## Ba2FeNbO6 (Amm2), +1.6% biaxial strain in the (001) plane
GGA-PBEsol results
density of states N(E) averaged over approximately EF ± 0.2 eV: 0.214 states/eV per atom
spin polarization around the Fermi energy: -62.45 %
maximum local spin moment: 3.411 μ_B

## Ga₃AlAs₄ (Amm2), shear strain of +6.75% between the [100] and [010] directions
GFN1-xTB (tight binding) results
remark: without LO-TO splitting
top zone-centre optical mode: 316 cm^-1

## MgPd₃ (Pm-3m), using the MgAg₃ cell parameters
SCAN results
density of states N(E) averaged over approximately EF ± 0.2 eV: 0.979 states/eV per atom

## Sn2Si3Ge5 (R3m)
GGA-PBE results
cell volume per atom: 25 A^3/atom

## BaCdF₄ (R-3m)
HSE06@PBE results
computed band gap: 5.9 eV

## W₂MoS₆, free-standing 2D crystal
GFN1-xTB (tight binding) results
me*: 0.48 m_e

## TaTe2 (Pa-3)
r²SCAN results
density of states N(E) averaged over approximately EF ± 0.4 eV: 1.107 states/eV per atom

## Cs₂CaH₂Cl₂ (P4/mmm)
PBE+D4 results
me*: 1.21 m_e

## silica (SiO₂) (C222₁), (001) plane strained biaxially by -2%
GGA-PBEsol results
computed band gap: 5.7 eV
measured: unstrained SiO2 (quartz, P3121): band gap = 9.0 eV (approximate)

## Ga₂AlSb₃ (P3m1)
r²SCAN results
computed lowest direct bandgap: 0.554 eV

## Si3GeSn2 (Imm2), -1% biaxial strain in the (001) plane
GFN1-xTB (tight binding) results
cell volume per atom: 25 A^3/atom

## CaPdF₄ (I4/mcm)
GGA-PBEsol results
ρ_calc: 4.623 g/cm3
mean nearest-neighbor separation: 2.048 angstrom
lattice parameter a: 5.529 angstrom
c-axis lattice parameter: 10.46 angstrom
average Pd-site bond length (4 nearest neighbors): 1.986 angstrom
measured: density = 4.58 g/cm³ (KBrF4 type, X-ray), a = 5.521, c = 10.57 Å (KBrF4 type)

## VTi₃Si₂Ge₂ (Pm)
GGA-PBEsol results
formation energy from the elements: -0.6 eV atom⁻¹

## SbBN₂ (Amm2), using the AlBN₂ cell parameters
r²SCAN results
computed band gap: 0.0 eV

## cubic perovskite STO
PW91 results
cell volume per atom: 12 A^3/atom
measured: volume = 11.91 Å³/atom (diffraction)

## V₂SnGe (Pmmm), at 4 GPa
BLYP results
computed band gap: 0.0 eV

## W₃N₈ (Cmmm)
MS2 results
computed band gap: 0.0 eV

## TiPtSi (Pnma), under biaxial strain of +1.6% in the (001) plane, other dimensions fixed
r²SCAN results
strain energy Es: 10.37 meV/atom
mean biaxial stress (tension positive): 6.700 GPa

## Fe₂Pt₃ (R-3m)
optB88-vdW results
net magnetic moment μ: 1.2 μ_B/atom

## HfTi2TaO8 (Pm)
r²SCAN results
net magnetic moment μ: 0.1 μ_B/atom

## bct Sn (I4/mmm)
GGA-PBEsol results
θD from elastic constants: 152.9 K
measured: Sn (white): Debye temperature = 200 K (low temperature limit)

## KAg₂I₃ (Cmcm)
SevenNet-0 (machine-learned potential) results
wavenumber of the lowest-lying optical phonon at the Brillouin zone centre (negative if imaginary): 20.32 cm^-1

## titanium orthosilicate (TiSiO₄) (Cmmm)
GGA-PBEsol results
me*: 0.81 m_e

## zirconium germanate (ZrGeO₄) (Cmmm)
r²SCAN+D3(BJ) results
me*: 0.41 m_e

## Sr₂HgB₂O₆ (R-3m), (0001) plane strained biaxially by -2%
LAK results
remark: doubtful
hole effective mass mh* harmonically averaged over directions: 1.269 m_e

## Ge₅SiN₈ (Pm), +0.5% [010] uniaxial strain
AM05 results
computed lowest direct bandgap: 2.570 eV

## SiGe₇ (P3m1)
optB86b-vdW results
cell volume per atom: 23 A^3/atom

## W₇Nb (C2/m)
GGA-PBE results
density of states N(E) averaged over approximately EF ± 0.2 eV: 0.411 states/eV per atom

## Ti₄Pt₃NiGe₄ (R3m), under biaxial strain of +3% in the (0001) plane, other dimensions fixed
mBJ results
hole effective mass mh* harmonically averaged over directions: 0.755 m_e

## PZT 50/50 (Pb₂ZrTiO₆) (Pmm2), (100) plane strained biaxially by -1.5%
DFT-LDA results
computed lowest direct bandgap: 2.331 eV

## NaBaCeAsO₆ (F-43m), (001) plane strained biaxially by -3%
PET-OMat-S (machine-learned potential) results
strain energy Es: 24.42 meV/atom
mean biaxial stress (tension positive): -9.955 GPa

## Li₂HfWO₆ (R3), -3% [0001] uniaxial strain
GGA-PBE results
lattice parameter a: 5.256 angstrom
c-axis lattice parameter: 13.52 angstrom
ρ_calc: 7.271 g/cm3
mean nearest-neighbor separation: 1.962 angstrom
shortest bond length from Li to its first coordination sphere: 2.013 angstrom
distance from Li to its farthest first-shell neighbor: 2.258 angstrom